Calculations on Ge1 Hf1 O8 Ti2 in Pmmm with r²SCAN yield a cell volume per atom of 10.7 Å³/atom.
Calculations on Ru3 Ti2 in I4/mmm with GGA-PBEsol yield a cell volume per atom of 14.1 Å³/atom.
With rVV10, we obtain for β-As2Te3 in R-3m a cell volume per atom of 29.5 Å³/atom. As measured, As2Te3 (C2/m) has a volume of 28.45 Å³/atom (diffraction).
With GGA-PBEsol, we obtain for Co1 Ge1 Ta4 in I422 a cell volume per atom of 15.8 Å³/atom.
Calculations on GeSiC2 in P-6m2 (at 1.5 GPa) with LDA yield a cell volume per atom of 13.8 Å³/atom.
With GGA-PBEsol, we obtain for Ca1 Ir1 Sn1 in P4/nmm a cell volume per atom of 22.5 Å³/atom.
With r²SCAN, we obtain for Al1 Cu3 in P4/mmm a cell volume per atom of 12.1 Å³/atom.
Calculations on Te in R-3 (at 1.5 GPa) with LDA yield a cell volume per atom of 30.6 Å³/atom. Experiment gives Te (P3121) at ambient pressure a volume of 34.00 Å³/atom (diffraction).
Calculations on Bi2 Ni1 in C2/m (+0.8% [001] uniaxial strain) with PET-OMat-S (machine-learned potential) yield a cell volume per atom of 24.3 Å³/atom.
Calculations on Au1 Cu1 In4 Sc6 in I4/mmm (+1.5% (001) biaxial strain) with r²SCAN yield a cell volume per atom of 21.2 Å³/atom.
Calculations on Ag1 Bi1 Mg1 Sr1 in F-43m with r²SCAN yield a cell volume per atom of 27.3 Å³/atom.
With LDA, we obtain for ordered CdS0.2Se0.4Te0.4 in R3m a cell volume per atom of 22.9 Å³/atom.
With GFN1-xTB (tight binding), we obtain for ordered Ga0.2Al0.8P0.8As0.2 in R3m a cell volume per atom of 21.6 Å³/atom.
Calculations on chalcopyrite AgAlTe2 with r²SCAN yield a cell volume per atom of 30.7 Å³/atom. In experiments on it, the volume is 29.31 Å³/atom (diffraction).
With GGA-PBEsol, we obtain for Ga1 Pd1 Zr1 in P-6m2 a cell volume per atom of 16.7 Å³/atom.
Calculations on hexagonal delafossite ScCuO2 (at a pressure of 7.5 GPa) with rigid-ion Morse (force field) yield a cell volume per atom of 12.1 Å³/atom. Measurements on ScCuO2 (P63/mmc) at ambient pressure find a volume of 12.79 Å³/atom (300 K, diffraction).